Calculated properties

According to PET-OMat-S (machine-learned potential), wurtzite HgTe has a volume per atom of 37 Å^3/atom. When HgTe (F-43m) is measured, the volume is 33.70 Å³/atom (diffraction). At the DFT-HSE06 level, CdHgSSe in R3m (-3% biaxial strain in the (0001) plane) shows a calculated bandgap of 0.8 eV. According to PBE+D3(BJ), TlSbO2 in P4mm ((001)-plane biaxial strain: -0.75%) has an out-of-plane strain ε_⊥ for the (001) orientation of 0.867 %. At the PBEsol+D3(BJ) level, CdZn3S3Se in R3m ((0001)-plane biaxial strain: +1%) shows a calculated minimum direct energy gap of 1.337 eV. According to DFT-PBEsol, Bi in C2/m has a volume per atom of 32 Å^3/atom. When Bi (R-3m) is measured, the volume is 34.99 Å³/atom (4 K, diffraction). According to PBE+D3(BJ), W3VS5Se3 in P3m1 has a volume per atom of 18 Å^3/atom. At the SevenNet-0 (machine-learned potential) level, Mg2Mn3AlTe8 in R-3m shows a Hill shear modulus of 4.55 GPa, a Hill Young's modulus E_H of 13.08 GPa, a C11 of 43.92 GPa, a C12 of 32.08 GPa, a C13 of 27.84 GPa and a C33 of 49.74 GPa. According to DFT (LDA), In3Ga3WO12 in R3 has an effective mass of electrons of 0.27 m₀. According to DFT (LDA), InGaAsSb in P3m1 (at 1.5 GPa) has a volume per atom of 27 Å^3/atom. At the DFT-PBE level, zinc-blende GaSb shows a Hill shear modulus of 28.78 GPa and a Hill Young's modulus E_H of 70.83 GPa. In experiments on it, the shear modulus is 34.2 GPa (isotropic average of measured elastic constants) and the Young's modulus is 76 GPa (sphalerite). According to DFT-PBEsol, Zr5CN4 in C2/m has a formation energy of -1.8 eV per atom. At the DFT-r2SCAN level, CoAuSi4 in R-3m ((10-10)-plane biaxial strain: +1.6%) shows a mean density of states in a window of roughly ±0.2 eV centred on E_F of 0.352 states/eV per atom. At the PBE+rVV10L level, Zn2SnGeO6 in R3 ((0001)-plane biaxial strain: -1.2%) shows a calculated minimum direct energy gap of 2.304 eV. At the DFT-r2SCAN level, BaCaCd4Sb4 in P2/m (+3% uniaxial strain parallel to [010]) (remark: doubtful: the gap is so narrow that the bands may be crossed or inverted) shows a calculated minimum direct energy gap of 0.146 eV. At the MACE-MPA-0 (machine-learned potential) level, Ti4TaC5 in I4/mmm shows a K_0 of 291 GPa. According to LDA (VWN)+U, VCl2 in C2/m has a maximum spin magnetic moment on a single atom of 2.580 μB.